zinc-blende Si0.5Ge0.5 (ε_biax = -2.4% in the (001) plane, all other strains zero) was studied in Tersoff (force field), where its energy relative to the unstrained structure equals 16.19 meV/atom and its average in-plane normal stress (+ tensile, − compressive) equals -5.345 GPa.
PtSn2 (Fm-3m, No. 225) (fixed PtAl2 cell) was studied in PBEsol, where its DOS near E_F (about ±0.2 eV) equals 0.288 states/eV per atom, its average electron speed at the Fermi level equals 7.438 10⁵ m/s, its intraband plasma frequency ω_p (isotropic average) equals 5.575 eV and its direction-averaged resistivity scaling figure of merit (ρ_0λ) equals 15.43 10⁻¹⁶ Ω m².
In experiments on CsCl (Pm-3m), the band gap is 8.3 eV. alpha-CsCl (Pm-3m, No. 221) was studied in HSE06, where its computed smallest valence-to-conduction band gap at the same k-point equals 6.626 eV.
delta′-NbN (P63/mmc, No. 194) (+1% isotropic strain within the (0001) plane) was studied in PBEsol, where its strain perpendicular to the (0001) plane equals -0.525 %.
TiMo2 (P-3m1) was studied in LDA, where its Debye temperature (elastic) equals 395.7 K.
Measurements on CdTe (F-43m) find a shear modulus of 14.2 GPa, a Young's modulus of 37 GPa (zincblende), a C11 of 52.5 GPa, a C12 of 36.8 GPa (298 K), a C44 of 19.5 GPa and a Poisson's ratio of 0.41 (zincblende). zinc-blende CdTe (F-43m, No. 216) was studied in LDA, where its shear modulus (VRH average) equals 15.04 GPa, its Hill-averaged Young's modulus equals 40.68 GPa, its C11 equals 58.06 GPa, its C12 equals 39.89 GPa, its C44 equals 21.08 GPa and its Poisson's ratio (Voigt–Reuss–Hill average) equals 0.352.
Rb4Cl3F (Pm-3m, No. 221) was studied in r2SCAN (remark: doubtful: it includes the strain energy of another functional's geometry), where its ΔH_f equals -2.31 eV per atom.
Within PBEsol, Mg3Sn2S2 (R-3m, No. 166) is found to have a DOS near E_F (about ±0.2 eV) of 0.387 states/eV per atom, a C11 of 48.85 GPa, a C12 of 25.29 GPa, a C13 of 32.94 GPa, a C33 of 100.6 GPa and a C44 of 1.79 GPa.